Calculations on ZnRhF6 (R-3) (+2.4% biaxial strain in the (0001) plane, other dimensions held) with r²SCAN+rVV10 yield a largest spin moment on one atom of 0.643 μB. Calculations on BeCd$_{2}$STe$_{2}$ (Cm, monoclinic) with PET-OMAD-S (machine-learned potential) yield a volume of 26 Å³ per atom. With HSE06+D3(BJ), we obtain for 3R-NbSe2 (R3m) (-1.5% uniaxial strain along [11-20]) a lowest optical phonon at the zone centre (negative if imaginary) of 146.4 cm⁻¹. With PET-OMat-S+D3(BJ) (machine-learned potential), we obtain for CuBiS$_{2}$ (Pnma, orthorhombic) ([001] axis strained uniaxially by -2.4%) a volume of 21 Å³ per atom. Experimentally, unstrained CuBiS2 (Pnma) has a volume of 21.81 Å³/atom (diffraction). Calculations on NaGaSe$_{2}$O$_{8}$ (C2/m, monoclinic) with r²SCAN yield a density of 4.036 g/cm³, a mean distance to the nearest neighbour of 1.727 Å, a lattice constant a of 8.120 Å, a lattice constant b of 5.392 Å, a lattice constant c of 7.122 Å and a β of the conventional cell of 92.34 °. Calculations on Au3CuAg2 (C2/m) with HSE yield a density of states within about 0.4 eV of the Fermi level of 0.217 states/eV per atom and an energy of mixing from AuCu and AuAg in the P4/mmm structure of 23.87 meV/atom. With GGA-PBEsol, we obtain for PbSnS2 (R-3m) (+0.5% biaxial strain in the (0001) plane) an energy relative to the unstrained cell of 0.294 meV/atom and a mean in-plane stress, positive in tension of 0.411 GPa. With r²SCAN, we obtain for HfTiGe4 (Amm2) (+2.4% biaxial strain in the (001) plane) a theoretical band gap of 0.0 eV. Calculations on Si7C (P-4m2) (at 15 GPa) with r²SCAN yield a lattice constant a of 3.516 Å, a lattice constant c of 10.08 Å, a density of 2.781 g/cm³, a mean distance to the nearest neighbour of 2.135 Å, a shortest distance from C to its first shell of neighbours of 1.985 Å and a longest distance from C to its first shell of neighbours of 1.985 Å. With DFT-LDA, we obtain for ordered TlBr$_{0.6}$I$_{0.4}$ (C2/m, monoclinic) a hole mass (harmonic mean over directions) of 0.356 m_e. With mBJ, we obtain for KCoSe$_{2}$ (R$\bar{3}$m, rhombohedral) a theoretical band gap of 1.4 eV. With HSE06+D3(BJ), we obtain for As$_{2}$SeSCl$_{2}$ (Pm, monoclinic) a highest zone-centre vibration of the computed cell of 355.4 cm⁻¹.